Within r2SCAN+rVV10 and r2SCAN, Cd1 Mg2 Te3 (Cc) is found to have a largest longitudinal piezoelectric stress constant of 0.15 C/m², a largest longitudinal piezoelectric charge coefficient of 4.1 pC/N, a largest shear piezoelectric strain coefficient of 7.1 pC/N, an absolute value of the hydrostatic piezoelectric charge coefficient of 0.0 pC/N, a maximum longitudinal piezoelectric voltage coefficient of 56.6 mV m/N and a largest electromechanical coupling k_t² of 0.5 %.

Within r2SCAN+U, NaNiAsO4 (R-3) is found to have a net spin moment of 0.00 μ_B/atom.

Zr2Pt2GaSb (I-42d) (at 600 K) was studied in DFT (r2SCAN), where its a-axis phonon thermal conductivity κ_ph equals 5.9 W/(m K), its phonon thermal conductivity along b equals 5.9 W/(m K) and its κ_L along c equals 5.9 W/(m K).

Within DFT (r2SCAN), catangasite (Ca₃Ga₃TaSi₂O₁₄) (remark: signs depend on the cell's orientation) is found to have a r11 Pockels coefficient of 1.02 pm/V and a r41 Pockels coefficient of -0.16 pm/V.

Within r2SCAN+SOC, S2 Sb1 (C2/m) is found to have a S (undoped, τ ∝ 1/DOS, 600 K) of 116 uV/K and a S (undoped, τ ∝ 1/DOS, 900 K) of -84 uV/K.

Si1 Ti2 (I4/mcm) was studied in DFT (r2SCAN), where its temperature coefficient of resistivity at 300 K equals 0.40 % per K, its volume resistivity at 77 K equals 2.4 micro-ohm cm, its electrical resistivity ρ at 300 K of a 8 nm wire oriented along the most favourable of the three axes equals 27 micro-ohm cm, its current-weighted MFP at 300 K equals 9.0 nm, its Drude relaxation time at 300 K equals 19 fs and its electronic contribution to the thermal conductivity at 300 K (Wiedemann–Franz law) equals 28 W/(m K).

Within DFT (r2SCAN), α-Na₂S₂ (remark: without LO-TO splitting) is found to have a maximum zone-center phonon frequency (no LO-TO splitting) of 479 cm^-1. In the lab, Na2S2 (P63/mmc) shows a highest zone-centre phonon of 450 cm⁻¹ (powder, Raman).

tetragonal AgInSe₂ was studied in DFT (r2SCAN), where its VBM shift per unit temperature at 300 K excluding lattice expansion equals -0.13 meV/K, its zero-point renormalization of the valence band maximum at fixed lattice parameters equals 13 meV and its VBM renormalization at 300 K without thermal expansion equals -29 meV.

Within DFT (r2SCAN), In2 Ir1 (Fddd) (remark: has imaginary modes) is found to have a softest phonon mode frequency (negative if unstable) of -28 cm^-1 and a maximum phonon frequency of 213 cm^-1.

wadsleyite (Mg₂SiO₄) (Imma) (at T = 300 K) was studied in DFT (r2SCAN), where its a-axis phonon thermal conductivity κ_ph equals 24 W/(m K), its phonon thermal conductivity along b equals 19 W/(m K) and its κ_L along c equals 18 W/(m K). Experiment gives Mg2SiO4 (forsterite, Pnma) a thermal conductivity of 5.13 W/(m K) (295 K) and a thermal conductivity of 3.3 W/(m K) (ceramic).

Within HSE06+SOC, As1 P1 Pt1 (P2₁3) is found to have a S (undoped, τ ∝ 1/DOS, 600 K) of -430 uV/K and a S (undoped, τ ∝ 1/DOS, 900 K) of -164 uV/K.

Within DFT (r2SCAN), Ag2 Al2 S1 Se3 (C2) is found to have an elastic constant C46 of -2.1 GPa.

Within DFT (r2SCAN), Ba1 O4 Si1 Sr1 (P2₁2₁2₁) (at T = 300 K) is found to have an a-axis phonon thermal conductivity κ_ph of 1.5 W/(m K), a phonon thermal conductivity along b of 1.8 W/(m K) and a κ_L along c of 1.5 W/(m K).

Hole carriers in Al2 O6 W1 (P4₂/mnm) was studied in r2SCAN+SOC, where its thermoelectric power at 300 K and a carrier density of 1e+18 cm⁻³ equals 561 uV/K, its thermoelectric power at 300 K and a carrier density of 1e+19 cm⁻³ equals 364 uV/K, its thermoelectric power at 300 K and a carrier density of 1e+20 cm⁻³ equals 177 uV/K and its thermoelectric power at 300 K and a carrier density of 1e+21 cm⁻³ equals 48 uV/K.

Within r2SCAN+rVV10, Na8HfSb4 (Fd-3m) is found to have a vibrational free energy at 50 K of 22 meV/atom, a vibrational free energy at 100 K of 16 meV/atom, a vibrational free energy at 200 K of -10 meV/atom, a vibrational free energy at 298 K of -47 meV/atom, a vibrational free energy at 600 K of -205 meV/atom and a vibrational free energy at 1000 K of -475 meV/atom.

Hole carriers in stannite Cu₂CdSiTe₄ (I-42m) was studied in HSE06+SOC, where its thermoelectric power at 600 K and a carrier density of 1e+18 cm⁻³ equals 534 uV/K, its thermoelectric power at 600 K and a carrier density of 1e+19 cm⁻³ equals 338 uV/K, its thermoelectric power at 600 K and a carrier density of 1e+20 cm⁻³ equals 162 uV/K and its thermoelectric power at 600 K and a carrier density of 1e+21 cm⁻³ equals 62 uV/K.